Calculated properties

1. orthorhombic bismuth metasilicate (Cmc2<sub>1</sub>, orthorhombic): r2SCAN, harmonic softest optical mode frequency at the Γ point (r2SCAN, negative for an unstable mode) 56 cm-1, largest vibrational wavenumber at the Brillouin-zone centre (r2SCAN, LO shift omitted) 1032 cm-1, lowest r2SCAN phonon frequency at zone-boundary points q = G/2 (negative if imaginary) 26 cm-1, largest-magnitude imaginary frequency in the r2SCAN phonon spectrum (shown as negative, 0 if none) 0 cm-1, upper limit of the r2SCAN phonon spectrum 1075 cm-1, mean phonon wavenumber at the r²SCAN level 367 cm-1
2. B-type yttria: r2SCAN, harmonic softest optical mode frequency at the Γ point (r2SCAN, negative for an unstable mode) 92 cm-1, largest vibrational wavenumber at the Brillouin-zone centre (r2SCAN, LO shift omitted) 612 cm-1, lowest r2SCAN phonon frequency at zone-boundary points q = G/2 (negative if imaginary) 51 cm-1, largest-magnitude imaginary frequency in the r2SCAN phonon spectrum (shown as negative, 0 if none) 0 cm-1, upper limit of the r2SCAN phonon spectrum 644 cm-1, mean phonon wavenumber at the r²SCAN level 314 cm-1; vs lab value: Y2O3 (Ia-3): highest zone-centre phonon = 592 cm⁻¹ (powder, Raman)
3. Gd2Hf2O7 (Fd-3m): harmonic phonons (r2SCAN, with PBEsol's Born charges) softest optical mode frequency at the Γ point (r2SCAN, negative for an unstable mode) 35 cm-1, largest vibrational wavenumber at the Brillouin-zone centre (r2SCAN, LO shift omitted) 790 cm-1, lowest r2SCAN phonon frequency at zone-boundary points q = G/2 (negative if imaginary) 36 cm-1, largest-magnitude imaginary frequency in the r2SCAN phonon spectrum (shown as negative, 0 if none) 0 cm-1, upper limit of the r2SCAN phonon spectrum 794 cm-1, mean phonon wavenumber at the r²SCAN level 315 cm-1; vs lab value: highest zone-centre phonon = 767 cm⁻¹ (powder, Raman)
4. Ge<sub>3</sub>Ir<sub>2</sub> (R-3c, rhombohedral): r2SCAN, harmonic softest optical mode frequency at the Γ point (r2SCAN, negative for an unstable mode) 31 cm-1, largest vibrational wavenumber at the Brillouin-zone centre (r2SCAN, LO shift omitted) 280 cm-1, lowest r2SCAN phonon frequency at zone-boundary points q = G/2 (negative if imaginary) -82 cm-1, largest-magnitude imaginary frequency in the r2SCAN phonon spectrum (shown as negative, 0 if none) -82 cm-1, upper limit of the r2SCAN phonon spectrum 280 cm-1
5. Au<sub>3</sub>La<sub>3</sub>Sb<sub>4</sub> (I-43d, cubic): r2SCAN, harmonic softest optical mode frequency at the Γ point (r2SCAN, negative for an unstable mode) 49 cm-1, largest vibrational wavenumber at the Brillouin-zone centre (r2SCAN, LO shift omitted) 148 cm-1, lowest r2SCAN phonon frequency at zone-boundary points q = G/2 (negative if imaginary) 39 cm-1, largest-magnitude imaginary frequency in the r2SCAN phonon spectrum (shown as negative, 0 if none) 0 cm-1, upper limit of the r2SCAN phonon spectrum 151 cm-1, mean phonon wavenumber at the r²SCAN level 98 cm-1
6. Be<sub>15</sub>Ge<sub>16</sub>P<sub>32</sub>Pb (P-4, tetragonal): r2SCAN, harmonic softest optical mode frequency at the Γ point (r2SCAN, negative for an unstable mode) 28 cm-1, largest vibrational wavenumber at the Brillouin-zone centre (r2SCAN, LO shift omitted) 607 cm-1, lowest r2SCAN phonon frequency at zone-boundary points q = G/2 (negative if imaginary) 7 cm-1, largest-magnitude imaginary frequency in the r2SCAN phonon spectrum (shown as negative, 0 if none) 0 cm-1, upper limit of the r2SCAN phonon spectrum 607 cm-1, mean phonon wavenumber at the r²SCAN level 322 cm-1
7. Hf<sub>2</sub>IrNZr (Cmcm, orthorhombic): r2SCAN, harmonic softest optical mode frequency at the Γ point (r2SCAN, negative for an unstable mode) 78 cm-1, largest vibrational wavenumber at the Brillouin-zone centre (r2SCAN, LO shift omitted) 500 cm-1, lowest r2SCAN phonon frequency at zone-boundary points q = G/2 (negative if imaginary) 39 cm-1, largest-magnitude imaginary frequency in the r2SCAN phonon spectrum (shown as negative, 0 if none) 0 cm-1, upper limit of the r2SCAN phonon spectrum 512 cm-1, mean phonon wavenumber at the r²SCAN level 204 cm-1
8. Al<sub>4</sub>Fe<sub>3</sub>Mn<sub>2</sub> (P-3m1, trigonal): r2SCAN, harmonic softest optical mode frequency at the Γ point (r2SCAN, negative for an unstable mode) 81 cm-1, largest vibrational wavenumber at the Brillouin-zone centre (r2SCAN, LO shift omitted) 378 cm-1, lowest r2SCAN phonon frequency at zone-boundary points q = G/2 (negative if imaginary) -21 cm-1, largest-magnitude imaginary frequency in the r2SCAN phonon spectrum (shown as negative, 0 if none) -21 cm-1, upper limit of the r2SCAN phonon spectrum 395 cm-1
9. Al<sub>3</sub>N<sub>5</sub>Sr<sub>3</sub> (P-1, triclinic): r2SCAN, harmonic softest optical mode frequency at the Γ point (r2SCAN, negative for an unstable mode) 71 cm-1, largest vibrational wavenumber at the Brillouin-zone centre (r2SCAN, LO shift omitted) 794 cm-1, lowest r2SCAN phonon frequency at zone-boundary points q = G/2 (negative if imaginary) 51 cm-1, largest-magnitude imaginary frequency in the r2SCAN phonon spectrum (shown as negative, 0 if none) 0 cm-1, upper limit of the r2SCAN phonon spectrum 818 cm-1, mean phonon wavenumber at the r²SCAN level 376 cm-1
10. Rh<sub>3</sub>Sn<sub>2</sub> (P-3m1, trigonal): r2SCAN, harmonic softest optical mode frequency at the Γ point (r2SCAN, negative for an unstable mode) 98 cm-1, largest vibrational wavenumber at the Brillouin-zone centre (r2SCAN, LO shift omitted) 227 cm-1, lowest r2SCAN phonon frequency at zone-boundary points q = G/2 (negative if imaginary) 39 cm-1, largest-magnitude imaginary frequency in the r2SCAN phonon spectrum (shown as negative, 0 if none) 0 cm-1, upper limit of the r2SCAN phonon spectrum 236 cm-1, mean phonon wavenumber at the r²SCAN level 153 cm-1
11. IrO<sub>12</sub>Sc<sub>6</sub> (R-3, rhombohedral): harmonic phonons (r2SCAN, with PBEsol+U's Born charges) softest optical mode frequency at the Γ point (r2SCAN, negative for an unstable mode) 144 cm-1, largest vibrational wavenumber at the Brillouin-zone centre (r2SCAN, LO shift omitted) 757 cm-1, lowest r2SCAN phonon frequency at zone-boundary points q = G/2 (negative if imaginary) 63 cm-1, largest-magnitude imaginary frequency in the r2SCAN phonon spectrum (shown as negative, 0 if none) 0 cm-1, upper limit of the r2SCAN phonon spectrum 760 cm-1, mean phonon wavenumber at the r²SCAN level 374 cm-1
12. Sr3Lu4O9 (R3): r2SCAN, harmonic softest optical mode frequency at the Γ point (r2SCAN, negative for an unstable mode) 76 cm-1, largest vibrational wavenumber at the Brillouin-zone centre (r2SCAN, LO shift omitted) 674 cm-1, lowest r2SCAN phonon frequency at zone-boundary points q = G/2 (negative if imaginary) 43 cm-1, largest-magnitude imaginary frequency in the r2SCAN phonon spectrum (shown as negative, 0 if none) 0 cm-1, upper limit of the r2SCAN phonon spectrum 676 cm-1, mean phonon wavenumber at the r²SCAN level 273 cm-1
13. AsHfTe (Immm, orthorhombic): r2SCAN, harmonic softest optical mode frequency at the Γ point (r2SCAN, negative for an unstable mode) 96 cm-1, largest vibrational wavenumber at the Brillouin-zone centre (r2SCAN, LO shift omitted) 189 cm-1, lowest r2SCAN phonon frequency at zone-boundary points q = G/2 (negative if imaginary) 58 cm-1, largest-magnitude imaginary frequency in the r2SCAN phonon spectrum (shown as negative, 0 if none) 0 cm-1, upper limit of the r2SCAN phonon spectrum 213 cm-1, mean phonon wavenumber at the r²SCAN level 140 cm-1
14. aluminate sodalite Al<sub>6</sub>Ca<sub>4</sub>O<sub>12</sub>Te: r2SCAN, harmonic softest optical mode frequency at the Γ point (r2SCAN, negative for an unstable mode) 48 cm-1, largest vibrational wavenumber at the Brillouin-zone centre (r2SCAN, LO shift omitted) 914 cm-1, lowest r2SCAN phonon frequency at zone-boundary points q = G/2 (negative if imaginary) 23 cm-1, largest-magnitude imaginary frequency in the r2SCAN phonon spectrum (shown as negative, 0 if none) 0 cm-1, upper limit of the r2SCAN phonon spectrum 929 cm-1, mean phonon wavenumber at the r²SCAN level 414 cm-1
15. Ba2NiScPO3 (P4/nmm): r2SCAN, harmonic softest optical mode frequency at the Γ point (r2SCAN, negative for an unstable mode) -20 cm-1, largest vibrational wavenumber at the Brillouin-zone centre (r2SCAN, LO shift omitted) 610 cm-1, lowest r2SCAN phonon frequency at zone-boundary points q = G/2 (negative if imaginary) -22 cm-1, largest-magnitude imaginary frequency in the r2SCAN phonon spectrum (shown as negative, 0 if none) -22 cm-1, upper limit of the r2SCAN phonon spectrum 680 cm-1
16. Os<sub>5</sub>Pt (Cmmm, orthorhombic): r2SCAN, harmonic softest optical mode frequency at the Γ point (r2SCAN, negative for an unstable mode) 86 cm-1, largest vibrational wavenumber at the Brillouin-zone centre (r2SCAN, LO shift omitted) 201 cm-1, lowest r2SCAN phonon frequency at zone-boundary points q = G/2 (negative if imaginary) 78 cm-1, largest-magnitude imaginary frequency in the r2SCAN phonon spectrum (shown as negative, 0 if none) 0 cm-1, upper limit of the r2SCAN phonon spectrum 201 cm-1, mean phonon wavenumber at the r²SCAN level 143 cm-1
17. Ca3Al2O6 (I4/mmm), element: O: r2SCAN, harmonic softest optical mode frequency at the Γ point (r2SCAN, negative for an unstable mode) 130 cm-1, largest vibrational wavenumber at the Brillouin-zone centre (r2SCAN, LO shift omitted) 780 cm-1, lowest r2SCAN phonon frequency at zone-boundary points q = G/2 (negative if imaginary) 79 cm-1, largest-magnitude imaginary frequency in the r2SCAN phonon spectrum (shown as negative, 0 if none) 0 cm-1, upper limit of the r2SCAN phonon spectrum 826 cm-1, mean phonon wavenumber at the r²SCAN level 377 cm-1
18. NdPt3Al2 (P6/mmm): r2SCAN, harmonic softest optical mode frequency at the Γ point (r2SCAN, negative for an unstable mode) -22 cm-1, largest vibrational wavenumber at the Brillouin-zone centre (r2SCAN, LO shift omitted) 383 cm-1, lowest r2SCAN phonon frequency at zone-boundary points q = G/2 (negative if imaginary) 17 cm-1, largest-magnitude imaginary frequency in the r2SCAN phonon spectrum (shown as negative, 0 if none) -22 cm-1, upper limit of the r2SCAN phonon spectrum 425 cm-1
19. Cd<sub>2</sub>O<sub>4</sub>Ti (Pbam, orthorhombic): r2SCAN, harmonic softest optical mode frequency at the Γ point (r2SCAN, negative for an unstable mode) -122 cm-1, largest vibrational wavenumber at the Brillouin-zone centre (r2SCAN, LO shift omitted) 653 cm-1, lowest r2SCAN phonon frequency at zone-boundary points q = G/2 (negative if imaginary) -121 cm-1, largest-magnitude imaginary frequency in the r2SCAN phonon spectrum (shown as negative, 0 if none) -122 cm-1, upper limit of the r2SCAN phonon spectrum 655 cm-1
20. tantalum tetratelluride (P4/ncc, tetragonal): r2SCAN+rVV10, harmonic softest optical mode frequency at the Γ point (r2SCAN, negative for an unstable mode) 23 cm-1, largest vibrational wavenumber at the Brillouin-zone centre (r2SCAN, LO shift omitted) 185 cm-1, lowest r2SCAN phonon frequency at zone-boundary points q = G/2 (negative if imaginary) 12 cm-1, largest-magnitude imaginary frequency in the r2SCAN phonon spectrum (shown as negative, 0 if none) 0 cm-1, upper limit of the r2SCAN phonon spectrum 187 cm-1, mean phonon wavenumber at the r²SCAN level 116 cm-1
21. B<sub>2</sub>Ir<sub>5</sub>Sc<sub>2</sub>Si (P4/mbm, tetragonal), element: Si: r2SCAN, harmonic softest optical mode frequency at the Γ point (r2SCAN, negative for an unstable mode) 82 cm-1, largest vibrational wavenumber at the Brillouin-zone centre (r2SCAN, LO shift omitted) 569 cm-1, lowest r2SCAN phonon frequency at zone-boundary points q = G/2 (negative if imaginary) 51 cm-1, largest-magnitude imaginary frequency in the r2SCAN phonon spectrum (shown as negative, 0 if none) 0 cm-1, upper limit of the r2SCAN phonon spectrum 690 cm-1, mean phonon wavenumber at the r²SCAN level 242 cm-1
22. Al<sub>7</sub>C<sub>3</sub>N<sub>3</sub> (P6<sub>3</sub>mc, hexagonal): r2SCAN, harmonic softest optical mode frequency at the Γ point (r2SCAN, negative for an unstable mode) 58 cm-1, largest vibrational wavenumber at the Brillouin-zone centre (r2SCAN, LO shift omitted) 862 cm-1, lowest r2SCAN phonon frequency at zone-boundary points q = G/2 (negative if imaginary) 31 cm-1, largest-magnitude imaginary frequency in the r2SCAN phonon spectrum (shown as negative, 0 if none) 0 cm-1, upper limit of the r2SCAN phonon spectrum 905 cm-1, mean phonon wavenumber at the r²SCAN level 490 cm-1
23. rhombohedral aluminium carbide: r2SCAN+rVV10, harmonic softest optical mode frequency at the Γ point (r2SCAN, negative for an unstable mode) 179 cm-1, largest vibrational wavenumber at the Brillouin-zone centre (r2SCAN, LO shift omitted) 885 cm-1, lowest r2SCAN phonon frequency at zone-boundary points q = G/2 (negative if imaginary) 110 cm-1, largest-magnitude imaginary frequency in the r2SCAN phonon spectrum (shown as negative, 0 if none) 0 cm-1, upper limit of the r2SCAN phonon spectrum 886 cm-1, mean phonon wavenumber at the r²SCAN level 478 cm-1; vs lab value: highest zone-centre phonon = 864.4 cm⁻¹ (powder, Raman)
24. Ag2ZnSiO4 (Pc): r2SCAN, harmonic softest optical mode frequency at the Γ point (r2SCAN, negative for an unstable mode) 40 cm-1, largest vibrational wavenumber at the Brillouin-zone centre (r2SCAN, LO shift omitted) 930 cm-1, lowest r2SCAN phonon frequency at zone-boundary points q = G/2 (negative if imaginary) 30 cm-1, largest-magnitude imaginary frequency in the r2SCAN phonon spectrum (shown as negative, 0 if none) 0 cm-1, upper limit of the r2SCAN phonon spectrum 956 cm-1, mean phonon wavenumber at the r²SCAN level 345 cm-1
25. InKTe<sub>2</sub> (I4/mcm, tetragonal): r2SCAN+rVV10, harmonic softest optical mode frequency at the Γ point (r2SCAN, negative for an unstable mode) 52 cm-1, largest vibrational wavenumber at the Brillouin-zone centre (r2SCAN, LO shift omitted) 190 cm-1, lowest r2SCAN phonon frequency at zone-boundary points q = G/2 (negative if imaginary) 31 cm-1, largest-magnitude imaginary frequency in the r2SCAN phonon spectrum (shown as negative, 0 if none) 0 cm-1, upper limit of the r2SCAN phonon spectrum 192 cm-1, mean phonon wavenumber at the r²SCAN level 100 cm-1
26. HoNiBi (F-43m), element: Ni: r2SCAN, harmonic softest optical mode frequency at the Γ point (r2SCAN, negative for an unstable mode) 134 cm-1, largest vibrational wavenumber at the Brillouin-zone centre (r2SCAN, LO shift omitted) 168 cm-1, lowest r2SCAN phonon frequency at zone-boundary points q = G/2 (negative if imaginary) 67 cm-1, largest-magnitude imaginary frequency in the r2SCAN phonon spectrum (shown as negative, 0 if none) 0 cm-1, upper limit of the r2SCAN phonon spectrum 181 cm-1, mean phonon wavenumber at the r²SCAN level 123 cm-1
27. Ti5Ir (Cmmm): r2SCAN, harmonic softest optical mode frequency at the Γ point (r2SCAN, negative for an unstable mode) 101 cm-1, largest vibrational wavenumber at the Brillouin-zone centre (r2SCAN, LO shift omitted) 277 cm-1, lowest r2SCAN phonon frequency at zone-boundary points q = G/2 (negative if imaginary) 20 cm-1, largest-magnitude imaginary frequency in the r2SCAN phonon spectrum (shown as negative, 0 if none) 0 cm-1, upper limit of the r2SCAN phonon spectrum 291 cm-1, mean phonon wavenumber at the r²SCAN level 174 cm-1
28. N<sub>6</sub>Ta<sub>3</sub>Y (P2<sub>1</sub>/m, monoclinic): r2SCAN, harmonic softest optical mode frequency at the Γ point (r2SCAN, negative for an unstable mode) 2 cm-1, largest vibrational wavenumber at the Brillouin-zone centre (r2SCAN, LO shift omitted) 808 cm-1, lowest r2SCAN phonon frequency at zone-boundary points q = G/2 (negative if imaginary) -17 cm-1, largest-magnitude imaginary frequency in the r2SCAN phonon spectrum (shown as negative, 0 if none) -17 cm-1, upper limit of the r2SCAN phonon spectrum 809 cm-1
29. O<sub>3</sub>Sr (Aea2, orthorhombic): r2SCAN, harmonic softest optical mode frequency at the Γ point (r2SCAN, negative for an unstable mode) 63 cm-1, largest vibrational wavenumber at the Brillouin-zone centre (r2SCAN, LO shift omitted) 917 cm-1, lowest r2SCAN phonon frequency at zone-boundary points q = G/2 (negative if imaginary) 47 cm-1, largest-magnitude imaginary frequency in the r2SCAN phonon spectrum (shown as negative, 0 if none) 0 cm-1, upper limit of the r2SCAN phonon spectrum 917 cm-1, mean phonon wavenumber at the r²SCAN level 329 cm-1
30. O<sub>6</sub>Sc<sub>2</sub>Sr<sub>3</sub> (I4/mmm, tetragonal): r2SCAN, harmonic softest optical mode frequency at the Γ point (r2SCAN, negative for an unstable mode) 69 cm-1, largest vibrational wavenumber at the Brillouin-zone centre (r2SCAN, LO shift omitted) 681 cm-1, lowest r2SCAN phonon frequency at zone-boundary points q = G/2 (negative if imaginary) -70 cm-1, largest-magnitude imaginary frequency in the r2SCAN phonon spectrum (shown as negative, 0 if none) -70 cm-1, upper limit of the r2SCAN phonon spectrum 733 cm-1
31. Ca<sub>2</sub>Ge<sub>7</sub>O<sub>16</sub> (P-4b2, tetragonal): r2SCAN, harmonic softest optical mode frequency at the Γ point (r2SCAN, negative for an unstable mode) 43 cm-1, largest vibrational wavenumber at the Brillouin-zone centre (r2SCAN, LO shift omitted) 871 cm-1, lowest r2SCAN phonon frequency at zone-boundary points q = G/2 (negative if imaginary) 34 cm-1, largest-magnitude imaginary frequency in the r2SCAN phonon spectrum (shown as negative, 0 if none) 0 cm-1, upper limit of the r2SCAN phonon spectrum 884 cm-1, mean phonon wavenumber at the r²SCAN level 418 cm-1
32. sodium tantalum oxide (R3c, rhombohedral): r2SCAN, harmonic softest optical mode frequency at the Γ point (r2SCAN, negative for an unstable mode) 77 cm-1, largest vibrational wavenumber at the Brillouin-zone centre (r2SCAN, LO shift omitted) 953 cm-1, lowest r2SCAN phonon frequency at zone-boundary points q = G/2 (negative if imaginary) 67 cm-1, largest-magnitude imaginary frequency in the r2SCAN phonon spectrum (shown as negative, 0 if none) 0 cm-1, upper limit of the r2SCAN phonon spectrum 953 cm-1, mean phonon wavenumber at the r²SCAN level 327 cm-1